Compound & Space group & System & Functional & Remark & Result & observed \\
\hline
In1 N3 Sc1 Y1 & P$\bar{3}$m1, No. 164 & P-3m1 order with 0% unlike pairs & PBE & - & E − E(P3m1 ordering) -1.167 meV/atom & - \\
C1 N4 Si1 Ta4 Zr4 & C222, No. 21 & - & MACE-MPA-0 (machine-learned potential) & - & atomic volume 14.0 Å^3/atom & - \\
SiGe2C & P-4m2 & +1.5% uniaxial strain along [100] & GFN1-xTB (tight binding) & - & D(E) averaged from about 0.2 eV below to about 0.2 eV above E$_F$ 0.095 states/eV per atom; strain-induced change in total energy 1.419 meV/atom; axial stress under uniaxial loading (tensile positive) 1.673 GPa & - \\
O4 Ti1 W1 & Cmmm, No. 65 & - & PBE+rVV10L & - & D(E) averaged from about 0.2 eV below to about 0.2 eV above E$_F$ 0.589 states/eV per atom & - \\
As2 Li2 Mg3 Se1 & P4/mmm, No. 123 & - & LDA & - & theoretical bandgap energy 0.00 eV & - \\
Co1 Pd1 & P3m1, No. 156 & -1.2% uniaxial strain along [0001] & PBE & - & average transverse strain 0.344 % & - \\
cubic CaSnO$_3$ & - & at 4 GPa & PBE0 & - & theoretical E$_g$ (direct) 5.064 eV & - \\
C5 Si3 & - & 2D sheet, -1.6% biaxial strain in its plane & MACE-MPA-0+D3(BJ) (machine-learned potential) & - & strain-induced change in total energy 7.242 meV/atom; average in-plane stress (tensile positive) -3.999 N/m & - \\
SnGe & P63mc & +1.6% uniaxial strain along [11-20] & PBE & - & strain-induced change in total energy 1.812 meV/atom; axial stress under uniaxial loading (tensile positive) 1.223 GPa & - \\
alpha-Ga$_2$O$_3$ & - & -0.8% biaxial strain in the (0001) plane & PBEsol & - & unit cell dimension a 4.966 Å; cell parameter along the c axis 13.54 Å; calculated density 6.457 g cm⁻³; mean nearest-neighbour (NN) spacing 1.924 Å; shortest center-to-vertex distance in the O coordination polyhedron 1.924 Å; d$_{max}$ from O to its first coordination shell 2.074 Å & unstrained Ga2O3 (α (corundum type), R-3c): a = 4.979, c = 13.429 Å (297 K, X-ray diffraction); unstrained Ga2O3 (α (corundum), R-3c): density = 6.4762 g/cm³ (297 K, X-ray density) \\
Ba2ZrTiO6 & Pmm2 & at 12 GPa & HSE06 & - & theoretical bandgap energy 3.87 eV & Ba2ZrTiO6 (alloy, Pm-3m) at ambient pressure: band gap = 3.3 eV (diffuse reflectance) \\
In1 N2 Sc1 & R$\bar{3}$m, No. 166 & - & PBE & without LO-TO splitting & ω$_{max}$(Γ) 594 1/cm & - \\
Li2 Mn1 O4 Si1 & Fmm2, No. 42 & -1% biaxial strain in the (100) plane & PBE & - & magnetic moment 0.00 μ_B/atom & - \\
B1 In1 N2 & Cm, No. 8 & - & LDA & - & D(E) averaged from about 0.4 eV below to about 0.4 eV above E$_F$ 0.072 states/eV per atom & - \\
Si4 Ti1 V1 & Amm2, No. 38 & +2.4% biaxial strain in the (001) plane & PBEsol & - & D(E) averaged from about 0.2 eV below to about 0.2 eV above E$_F$ 0.527 states/eV per atom; strain-induced change in total energy 15.71 meV/atom; average in-plane normal stress (+ tensile, − compressive) 7.813 GPa & - \\
B2 AuMg & Pm$\bar{3}$m, No. 221 & +3.6% uniaxial strain along [001], other dimensions held & EAM (force field) & - & lowest zone-centre optic mode frequency (negative when imaginary) 233.7 1/cm & - \\
Mg1 Te3 Zn2 & Imm2, No. 44 & - & PBE+D3 & - & atomic volume 30.2 Å^3/atom & - \\
Ge1 O4 Si1 & C2, No. 5 & at 3 GPa & PBE+D3 & - & theoretical bandgap energy 4.46 eV & - \\
Mo1 Nb1 Pt4 W6 & Pm, No. 6 & - & LAK & doubtful: it includes the strain energy of another functional's geometry & formation energy per atom 0.02 eV atom⁻¹ & - \\
Sr2PbSnO6 & Fm-3m & - & HSE06 & - & theoretical E$_g$ (direct) 1.369 eV & - \\
BaSrF4 & P4/mmm & - & PBEsol & without LO-TO splitting & ω$_{max}$(Γ) 337 1/cm & - \\
Fe3Ag3Ga2 & Pmmm & +3.38% shear strain between [010] and [001] & PET-OMat-S (machine-learned potential) & - & strain-induced change in total energy 2.798 meV/atom; shearing stress (τ) 1.762 GPa & - \\
Co4 Ge1 Hg1 Mn2 & R$\bar{3}$m, No. 166 & - & r2SCAN & - & D(E) averaged from about 0.2 eV below to about 0.2 eV above E$_F$ 0.635 states/eV per atom; spin polarization around the Fermi energy -20.57 %; maximum site-projected spin moment 3.296 Bohr magnetons & - \\
Lu1 O7 Si2 Y1 & C2, No. 5 & at 6 GPa & HSE06 & - & theoretical bandgap energy 6.72 eV & - \\
Si1 Ta1 & I$\bar{4}$m2, No. 119 & - & LDA & - & formation energy per atom 0.11 eV atom⁻¹ & - \\
As1 In3 P2 & I$\bar{4}$m2, No. 119 & - & PET-OMAD-S (machine-learned potential) & - & single-crystal elastic constant C44 39.21 GPa; Voigt-Reuss-Hill Poisson ratio ν$_{VRH}$ 0.295; Vickers hardness predicted by an empirical model 4.397 GPa; longitudinal sound velocity v$_l$ (polycrystalline) 4.451 km s⁻¹; shear sound speed (polycrystalline) 2.399 km s⁻¹; Debye temperature from elastic wave velocities 268.0 K & - \\
Hf2 Se4 Te2 Zr1 & P3m1, No. 156 & +2% biaxial strain in the (0001) plane & r2SCAN+D3(BJ) & - & theoretical bandgap energy 0.00 eV & - \\
cubic RuTe$_2$ & - & - & PBE & without LO-TO splitting & ω$_{max}$(Γ) 222 1/cm & highest zone-centre phonon = 247 cm⁻¹ (single crystal, 80 K, far-infrared reflectance peak) \\
2H-PbI$_2$ & - & - & LDA & - & theoretical E$_g$ (direct) 1.889 eV & band gap = 2.3 eV \\
Ca1 Mo1 O6 Sr2 & Fm$\bar{3}$m, No. 225 & at 4.5 GPa & r2SCAN & - & theoretical bandgap energy 2.50 eV & Ca1 Mo1 O6 Sr2 (P21/c) at ambient pressure: band gap = 2.7 eV (powder, diffuse reflectance) \\
BaSrSn2S6 & P-6m2 & - & MACE-MPA-0 (machine-learned potential) & without LO-TO splitting & ω$_{max}$(Γ) 328 1/cm & - \\
Al2 Ga1 In1 O6 & R3, No. 146 & -3% uniaxial strain along [11-20] & PBE & - & effective mass of electrons 0.30 m_0 & - \\